monoclinic LiSrCuO2 (C2/c) | r2SCAN | magnetic moment 0.00 μ_B/atom
La3Pt2CuAu3 (P-62m) | r2SCAN | mean atomic volume 22.1 Å³ per atom
In2MoO5 (P21/c) | r2SCAN+U | ΔE_f -1.90 eV per atom
tetragonal Ta2Ir5Si (P-4m2) | r2SCAN | mean atomic volume 15.6 Å³ per atom
triclinic Sc2NbO5 (P1) | r2SCAN | mean atomic volume 11.8 Å³ per atom
orthorhombic AlGe3N5 (Pna21) | r2SCAN | ΔE_f -0.43 eV per atom
Tl2InTaS5 (P-1) | r2SCAN | ρ_calc 5.34 g cm⁻³ | E_hull (compound itself excluded from the hull) 54 meV/atom | cohesive energy of the solid 4.05 eV per atom
Nd2Zr3N3 (P21/c) | r2SCAN | ΔE_f -1.41 eV per atom
orthorhombic TeSeO4 (Ima2) | r2SCAN | mean atomic volume 15.7 Å³ per atom; vs measured: TeSeO4 (P1): volume = 15.14 Å³/atom (diffraction)
orthorhombic LuIrO4 (Pnnm) | r2SCAN | magnetic moment 0.00 μ_B/atom
orthorhombic NiPd2O3 (Cccm) | r2SCAN+U | ΔE_f -0.80 eV per atom
monoclinic Hg3Cd4Te6I2(310) surface (Cm) | r2SCAN+rVV10 | surface energy per unit area 0.26 J m⁻²
triclinic Y2SbO5 (P-1) | r2SCAN+rVV10 | ρ_calc 5.70 g cm⁻³ | E_hull (compound itself excluded from the hull) 79 meV/atom | cohesive energy of the solid 6.28 eV per atom
monoclinic GeSiN2S (C2) | r2SCAN+rVV10 | ΔE_f -0.69 eV per atom
Sr3GaO2 (P-6m2) | r2SCAN (remark: the magnetic order is undecided) | magnetic moment 0.05 μ_B/atom
monoclinic Ni2Ir2S5 (P2/c) | r2SCAN+rVV10 | ρ_calc 8.24 g cm⁻³ | E_hull (compound itself excluded from the hull) 26 meV/atom | cohesive energy of the solid 4.97 eV per atom
tetragonal MgAl2O4 (I-4) | r2SCAN | mean atomic volume 12.1 Å³ per atom; vs measured: MgAl2O4 (Fd-3m): volume = 9.45 Å³/atom (diffraction)
orthorhombic ZrTa2C2 (Fddd) | r2SCAN | mean atomic volume 13.7 Å³ per atom
rhombohedral AlZrMoS5 (R-3m) | r2SCAN+rVV10 | ΔE_f -1.32 eV per atom
cubic Co4AsO7 (F-43m) | r2SCAN+U | magnetic moment 0.00 μ_B/atom
orthorhombic TiGeO4 (Cmmm) | r2SCAN, Reuss's bound at 300 K | B_R (300 K, r2SCAN) 223.9 GPa
Ge3As6S (C2/m) | r2SCAN+rVV10 | ΔE_f -0.10 eV per atom
tetragonal TiVMn4Al2 (P4/mmm) | r2SCAN | bulk elastic modulus 85 GPa
tetragonal Mg3Co4Ge3 (I4/mmm) | r2SCAN | ρ_calc 5.91 g cm⁻³ | E_hull (compound itself excluded from the hull) 8 meV/atom | cohesive energy of the solid 3.75 eV per atom | total DOS at the Fermi energy 0.44 per eV per atom
monoclinic Sr4ON2 (P2/m) | r2SCAN | ΔE_f -1.32 eV per atom
Os2Si (Pnma) | r2SCAN | magnetic moment 0.00 μ_B/atom
monoclinic TiPtCu2 (P21/m) | r2SCAN | mean atomic volume 13.6 Å³ per atom
tetragonal NaLiCuOF2 (I4/mmm) | r2SCAN | site magnetic moment (max.) 0.57 Bohr magnetons | magnetisation μ_0M 0.00 T | energy by which FM order is favored over the best competing order -129 meV per magnetic atom
tetragonal Zn2GeS4 (I-4) | G0W0 from r2SCAN | computed smallest vertical QP gap minus fundamental QP gap (G₀W₀ without e–h interaction) 0.00 eV
BPO4 (C2221) | r2SCAN0 | magnetic moment 0.00 μ_B/atom
hexagonal Mn4AsPo3 (P-6m2) | r2SCAN | ρ_calc 7.89 g cm⁻³ | E_hull (compound itself excluded from the hull) 86 meV/atom | cohesive energy of the solid 3.03 eV per atom | total DOS at the Fermi energy 0.37 per eV per atom
Y2TiO5(O2) (P-1) | r2SCAN+rVV10 | mean atomic volume 13.7 Å³ per atom